DFT results

Within LDA, LiAlO2 in P63/mmc is found to have an E_form of -2.9 eV/atom. Experiment gives LiAlO2 (γ, P41212) a formation enthalpy of -1188.7 kJ/mol, or -3.0799 eV/atom (298.15 K, solution calorimetry).
monoclinic IrOsS4 in P2/m was studied in GGA-PBE (remark: doubtful: it includes the strain energy of another functional's geometry), where its E_form equals -0.3 eV/atom.
Within GGA-PBE, TiWRu3Ni3 in Pmm2 is found to have an E_form of -0.2 eV/atom.
trigonal CdTe2Zn in P3m1 was studied in r²SCAN (remark: doubtful: it includes the strain energy of another functional's geometry), where its E_form equals -0.5 eV/atom.
orthorhombic AuSi4 in Ccce was studied in GGA-PBEsol, where its E_form equals 0.2 eV/atom.
Within PBE+D3(BJ), tetragonal SiSe2 (silicon diselenide) in I-42d is found to have an E_form of -0.4 eV/atom. Experiment gives SiSe2 (Ibam) a formation enthalpy of -180 kJ/mol (298 K, thermochemical tables).
hexagonal Ag3Li in P6_3/mmc was studied in PET-OMat-S (machine-learned potential), where its E_form equals -0.2 eV/atom.
rhombohedral In5P3Sb2 in R3m was studied in r²SCAN+D3(BJ) (remark: doubtful: it includes the strain energy of another functional's geometry), where its E_form equals -0.2 eV/atom.
Within LDA, TaNb2CN2 in Immm is found to have an E_form of -1.3 eV/atom.
rhombohedral Al4NiPt3 in R3 was studied in GGA-PBEsol, where its E_form equals -0.9 eV/atom.
orthorhombic O4SiSn in Ima2 was studied in r²SCAN, where its E_form equals -2.2 eV/atom.
Within rSCAN, trigonal N3TiWZr in P3m1 (remark: doubtful: it includes the strain energy of another functional's geometry) is found to have an E_form of -1.3 eV/atom.
orthorhombic Hf4Nb3 in Imm2 was studied in LDA, where its E_form equals 0.2 eV/atom.
Within PBE+D3(BJ), SiCO4 in Cmmm is found to have an E_form of -0.9 eV/atom.
rhombohedral C4TaZr3 in R-3m was studied in PET-OMat-S (machine-learned potential), where its E_form equals -0.9 eV/atom.
tetragonal GaMn3 was studied in GGA-PBEsol, where its E_form equals -0.1 eV/atom.
tetragonal BaO6PbZr2 in P4/mmm was studied in LAK (remark: doubtful: it includes the strain energy of another functional's geometry), where its E_form equals -3.2 eV/atom.
Within r²SCAN, Ag3CuAu2Sn2 in Pm is found to have an E_form of 0.0 eV/atom.
Within GGA-PBE, orthorhombic BrNNb in Cmmm is found to have an E_form of -0.6 eV/atom.
trigonal CoTaW in P3m1 was studied in GGA-PBEsol (remark: doubtful: it includes the strain energy of another functional's geometry), where its E_form equals 0.3 eV/atom.
Within GGA-PBE, trigonal Hf2O6Sn in P-3m1 (remark: doubtful: it includes the strain energy of another functional's geometry) is found to have an E_form of -2.7 eV/atom.
Within LDA, orthorhombic PbTiO3 (lead titanium oxide) in Amm2 (remark: doubtful: it includes the strain energy of another functional's geometry) is found to have an E_form of -2.6 eV/atom. Measurements on PbTiO3 (tetragonal, P4mm) find a formation enthalpy of -1145.2 kJ/mol (298 K).
Nb3TiS8 in C2/m was studied in rSCAN (remark: doubtful: it includes the strain energy of another functional's geometry), where its E_form equals -1.1 eV/atom.
monoclinic C2O6Sn in C2 was studied in GGA-PBEsol, where its E_form equals -1.2 eV/atom.